Calculated properties

We ran DFT (r2SCAN) on RbCrON in I212121 and found that its maximum magnetic moment on an individual atom is 1.58 μB, its volume magnetization μ0M is 0.00 T, its spin polarization ratio at the Fermi energy (absolute value) is 0.0 % and its ferromagnetic stabilization energy relative to the lowest competing magnetic order is -5 meV per magnetic atom.
When lithium hydroxide in P3112 is calculated with optB86b-vdW, the ρ_calc is 1.81 g/cm^3 and the energy above the convex hull of competing phases is 82 meV/atom. In experiments on LiOH (tetragonal, P4/nmm), the density is 1.46 g/cm³ (298 K).
When TlAgS in P4/nmm is calculated with r²SCAN+rVV10, the atomic volume is 23.1 Å^3/atom.
When Hf2Co2SbAs in I-42d is calculated with DFT (r2SCAN), the E_form is -0.73 eV/atom.
When K2Tl4(CO3)3 in Cm is calculated with hybrid DFT (HSE06), the computed electronic band gap is 4.32 eV.
We ran DFT-PBE on LuVO3 in Pnma and found that its maximum magnetic moment on an individual atom is 1.47 μB, its volume magnetization μ0M is 0.42 T, its spin polarization ratio at the Fermi energy (absolute value) is 100 % and its ferromagnetic stabilization energy relative to the lowest competing magnetic order is 12 meV per magnetic atom. Experimentally, LuVO3 (Pnma) has an ordered moment of 1.2 μB (single crystal, for V, single-crystal neutron diffraction and spherical neutron polarimetry).
We ran hybrid DFT (HSE06) on Tl2BeF4 in P-3m1 and found that its computed lowest direct bandgap is 5.20 eV.
We ran r²SCAN+U on Mo2HF7 in I41md and found that its ρ_calc is 3.22 g/cm^3 and its energy above the convex hull of competing phases is 46 meV/atom.
We ran PBEsol+DMFT at 600 K with U = 7.3 eV and a fixed double counting on Ni3Cu in R-3m (u: 7.3, double counting: fixed, kelvin: 600) and found that its relative DMFT spectral weight of the magnetic ions at the poorer gap edge (taken as 0 for no gap or a gap set by a wide band) is 0.0 %.
When RbLi4F5 in I41/amd is calculated with r²SCAN0, the atomic volume is 10.6 Å^3/atom.
When Ca2SiSe4 in Fddd is calculated with HSEsol, the atomic volume is 27.3 Å^3/atom.
We ran r²SCAN+U on Cs5Ni2B3O10 in P2 and found that its maximum magnetic moment on an individual atom is 0.77 μB, its volume magnetization μ0M is 0.00 T and its ferromagnetic stabilization energy relative to the lowest competing magnetic order is -6 meV per magnetic atom.
When La2CeO5 in Pnma is calculated with hybrid DFT (HSE06), the computed lowest direct bandgap is 3.63 eV.
When ZrCo2Zn in Fm-3m is calculated with DFT (r2SCAN), the maximum magnetic moment on an individual atom is 1.30 μB, the volume magnetization μ0M is 0.00 T, the spin polarization ratio at the Fermi energy (absolute value) is 0.0 % and the ferromagnetic stabilization energy relative to the lowest competing magnetic order is -106 meV per magnetic atom.
We ran DFT (r2SCAN) on sodium hexafluorotantalate in R-3 and found that its bulk modulus B is 4 GPa. As measured, NaTaF6 (Fm-3m) has a bulk modulus of 14.47 GPa (high-pressure powder diffraction).
We ran DFT (r2SCAN) on Ba4CoO5 in Cmcm and found that its magnetic moment is 0.00 Bohr magnetons per atom.
We ran DFT (r2SCAN) on LiCoCrF6 in P42nm and found that its ρ_calc is 3.97 g/cm^3, its energy above the convex hull of competing phases is -16 meV/atom and its crystal binding energy relative to isolated atoms is 4.53 eV/atom.
When lanthanum metaphosphate in C2221 is calculated with an optimally tuned hybrid (PBE-based, with a spin-orbit correction), the computed smallest vertical gap minus fundamental gap at the optimally tuned hybrid level is 0.00 eV.
When hexagonal dichromium nitride is calculated with DFT-PBE, the atomic volume is 9.8 Å^3/atom. In the lab, it shows a volume of 9.97 Å³/atom (diffraction).
We ran DFT (r2SCAN) on Ba2CuOsO6 in I4/mmm and found that its magnetic moment is 0.26 Bohr magnetons per atom.
We ran DFT (r2SCAN) on EuRuRhP2 in I-4m2 and found that its ρ_calc is 7.83 g/cm^3, its energy above the convex hull of competing phases is 13 meV/atom, its crystal binding energy relative to isolated atoms is 5.25 eV/atom and its D(EF) is 0.46 per eV per atom.
When Y2MgGeO6 in P21/c is calculated with DFT-PBE, the E_form is -2.85 eV/atom.
When lithium aluminum sulfate in P-4 is calculated with DFT (r2SCAN), the ρ_calc is 2.14 g/cm^3, the energy above the convex hull of competing phases is 57 meV/atom and the crystal binding energy relative to isolated atoms is 4.78 eV/atom.
We ran DFT-PBE on Na3BiS3 in R3c and found that its ρ_calc is 3.78 g/cm^3, its energy above the convex hull of competing phases is 22 meV/atom and its crystal binding energy relative to isolated atoms is 3.01 eV/atom.
When K2La2Ti3O10 in I4/mmm is calculated with DFT (r2SCAN), the ρ_calc is 4.89 g/cm^3, the energy above the convex hull of competing phases is -5 meV/atom and the crystal binding energy relative to isolated atoms is 6.38 eV/atom.
When U4BeSi3 in Pmm2 is calculated with DFT (r2SCAN), the magnetic moment is 0.00 Bohr magnetons per atom.
When Ca2Pd6Ge in Fm-3m is calculated with DFT (r2SCAN), the magnetic moment is 0.00 Bohr magnetons per atom.
When europium oxychloride in R-3m is calculated with DFT (r2SCAN), the ρ_calc is 5.37 g/cm^3 and the crystal binding energy relative to isolated atoms is 4.97 eV/atom. When EuOCl (P4/nmm) is measured, the density is 6.42 g/cm³.
When Mn2O3(OH) in Pm is calculated with r²SCAN+U, the bulk modulus B is 139 GPa.
When TmCuSi in P63/mmc is calculated with DFT-PBE (remark: 4f moments left out), the magnetic moment is 0.00 Bohr magnetons per atom. As measured, it has a saturation moment per atom of 2.03 μB (Ni2In type).
We ran DFT-PBE on EuMgAg in Pnma and found that its modulus of rigidity is 16 GPa and its elastic modulus is 41 GPa.
When Ti4Nb3Ga in Im-3m is calculated with DFT-PBE, the ρ_calc is 6.59 g/cm^3, the energy above the convex hull of competing phases is 90 meV/atom, the crystal binding energy relative to isolated atoms is 5.66 eV/atom and the D(EF) is 1.86 per eV per atom.